formula	symmetry	system	method	remark	cell volume per atom [Å3/atom]	experimental value
monoclinic GeSi9C4	Cm	(100) plane strained biaxially by +0.5%	GFN1-xTB (tight binding)	-	15.6	-
L11 PtPd	R-3m	(0001) plane strained biaxially by -2%	DFT-PBEsol	-	14.5	-
monoclinic CoPtNi6Si8	Pm	-	GFN1-xTB (tight binding)	doubtful: it relaxed to a cell whose proportions differ from the given one's by over 8%	13.9	-
monoclinic Ru2GaP	P21	-2% uniaxial deformation along [001]	MACE-MPA-0 (machine-learned potential)	-	13.7	-
rock-salt ZnS	Fm-3m	-	MACE-MPA-0 (machine-learned potential)	-	16.5	ZnS (16-layer polytype, P63mc): volume 19.78 Å³/atom (diffraction)
monoclinic W2MoSi6	C2/m	-	MACE-MPA-0 (machine-learned potential)	-	13.5	-
cubic InAlSb2	F-43m	-	PET-OMAD-S (machine-learned potential)	-	31.8	-
1T-SnSe2	P-3m1	-	DFT (LDA)	-	24.7	volume 25.73 Å³/atom (diffraction)